{"compound": "GaAl4N5", "space_group": "C2/m, no. 12", "method": "PBE", "formation energy [eV/atom]": -0.97}
{"compound": "zinc-blende GaN", "space_group": "F-43m", "system": "(110) surface, 9.5 Å film", "method": "PBE", "remark": "doubtful: it includes the strain energy of another functional's geometry", "surface energy [J/m2]": 1.88}
{"compound": "La3YO4I4", "space_group": "I4mm, no. 107", "method": "PBE+D3(BJ)", "formation energy [eV/atom]": -2.99}
{"compound": "M'-YTaO4", "space_group": "P2/c", "system": "(010) surface, 10.8 Å film", "method": "BLYP", "remark": "doubtful: it includes the strain energy of another functional's geometry", "surface energy [J/m2]": 0.46}
{"compound": "(010) MgZnO2 surface", "space_group": "C2/m, no. 12", "system": "thickness t = 7.5 Å", "method": "HSEsol", "calculated smallest direct gap [eV]": 2.422, "expt.": "MgZnO2 (alloy, P63mc): band gap 4.5 eV (film)"}
{"compound": "(110) half-Heusler MnPtSb surface", "system": "thickness t = 8.8 Å", "method": "PBEsol", "work function [eV]": 4.40}
{"compound": "half-Heusler LuPtBi", "space_group": "F-43m", "method": "PET-OMat-S (machine-learned potential)", "volume [Å³/atom]": 24.7}
{"compound": "PtGe2", "space_group": "Pnnm", "system": "(001) surface, 7.3 Å film", "method": "r2SCAN", "remark": "doubtful", "density of states within about 0.2 eV of the Fermi level [states/eV per atom]": 0.442}
{"compound": "ScTaFe", "space_group": "Fmmm, no. 69", "method": "PBEsol", "density of states within about 0.2 eV of the Fermi level [states/eV per atom]": 1.085}
{"compound": "AlNbO4", "space_group": "Pnc2, no. 30", "system": "Zn_Al, 1 out of 4", "method": "PBEsol", "remark": "doubtful", "lattice constant c [Å]": 5.528, "mean distance from the doped site to its 6 nearest neighbours [Å]": 2.099, "change in volume per atom [%]": 3.110}
{"compound": "Zr2TiNbN4", "space_group": "C2/m, no. 12", "method": "PBE", "density of states within about 0.2 eV of the Fermi level [states/eV per atom]": 0.392}
{"compound": "C15 HfZn2", "space_group": "Fd-3m", "system": "Zr substituting for Hf, 1 in 8", "method": "PBEsol", "lattice constant a [Å]": 7.242, "mean distance from the doped site to its 16 nearest neighbours [Å]": 3.040, "change in volume per atom [%]": 0.288}
{"compound": "Nb2MoReS8", "space_group": "Pmm2", "system": "neutral Nb vacancy (site 2 of 2), 24-atom cell", "method": "r²SCAN+D3(BJ)", "mean outward shift of the defect site's first shell of neighbours [Å]": -0.029, "largest shift of a host atom [Å]": 0.140}
{"compound": "karrooite (MgTi2O5)", "space_group": "Cmcm, no. 63", "system": "(001) slab, thickness t = 10.1 Å", "method": "PBEsol", "ionization energy [eV]": 6.18}
{"compound": "AlIn2GaSe4", "space_group": "I222", "method": "PBEsol", "volume [Å³/atom]": 24.3}
{"compound": "NiCuZn2", "space_group": "Pmmm, no. 47", "system": "Fe_Ni, -2.4% biaxial strain in the (010) plane ({001} in the parent tetragonal cell), 1/8 doping", "method": "r2SCAN", "remark": "doubtful: it includes the strain energy of another functional's geometry", "substitution energy [eV]": 0.78}
{"compound": "Zn5S2Se2Te", "space_group": "Imm2", "method": "PBEsol", "remark": "doubtful", "hole mass (harmonic mean over directions) [m_e]": 0.275}
{"compound": "HfZr3NbN5", "space_group": "Cm, no. 8", "system": "neutral V_N (next to 1 Hf and 5 Zr), 30-atom supercell, referenced to the pure elements", "method": "LAK", "remark": "doubtful: it includes the strain energy of another functional's geometry", "formation energy [eV]": 3.66}
{"compound": "LiFe6Si4", "space_group": "R-3m, no. 166", "method": "PW91", "net magnetic moment [μB/atom]": 0.81}
{"compound": "W4Re3", "space_group": "I4mm, no. 107", "method": "vdW-DF-cx", "density of states within about 0.4 eV of the Fermi level [states/eV per atom]": 0.751}
{"compound": "(100) Al3As2Sb surface", "space_group": "I-4m2, no. 119", "system": "thickness t = 6.3 Å", "method": "rSCAN", "calculated band gap [eV]": 0.15}
{"compound": "Ge3Si", "space_group": "C2/m, no. 12", "system": "P_Si, doped at 1 in 8, biaxially strained by +1% in the (11-20) plane", "method": "LDA", "substitution energy [eV]": 0.30}
{"compound": "PtCu3", "space_group": "Pm-3m", "system": "neutral Cu-on-Pt antisite, 32-atom cell", "method": "PBEsol", "mean outward shift of the defect site's first shell of neighbours [Å]": -0.031, "largest shift of a host atom [Å]": 0.031}
{"compound": "CoCu", "space_group": "P4/mmm, no. 123", "method": "MACE-MPA-0 (machine-learned potential)", "remark": "doubtful: the cell and its end members may not have kept one structure", "energy of mixing from Cu and Co in the Fm-3m structure [meV/atom]": 176.0}
{"compound": "Hf3S5Se", "space_group": "Cm", "system": "sheet, 2 layers", "method": "PBE+D3(BJ)", "cleavage energy [J/m2]": 0.41}
{"compound": "TiVZn6", "space_group": "P4/mmm", "method": "r2SCAN", "volume [Å³/atom]": 14.0}
{"compound": "Ti5Ga4", "space_group": "P6_3/mcm, no. 193", "system": "In_Ga (9-fold site), 1 out of 16", "method": "PET-MAD-S 1.6 (machine-learned potential)", "substitution energy [eV]": 0.66}
{"compound": "Hf2N2O", "space_group": "C2/m, no. 12", "method": "r2SCAN", "formation energy [eV/atom]": -2.40}
{"compound": "ZrGeSi4O12", "space_group": "C222, no. 21", "method": "PBE", "remark": "doubtful", "hole mass (harmonic mean over directions) [m_e]": 2.477}
{"compound": "SnGe3Si2N8", "space_group": "Imm2, no. 44", "system": "B_Si, 1 out of 4", "method": "PW91", "net spin moment of the cell [μB]": 0.998}
{"compound": "(11-20) InScO3 surface", "space_group": "R3c, no. 161", "system": "thickness t = 5.5 Å", "method": "PBE", "mean distance to the nearest neighbour [Å]": 2.042, "distance between the film's outermost nuclei [Å]": 4.584, "shortest distance between two atoms [Å]": 1.918}
{"compound": "ZrPdSn", "space_group": "F-43m", "system": "neutral O interstitial, 24-atom cell, from the pure elements", "method": "PBE", "formation energy [eV]": -1.05}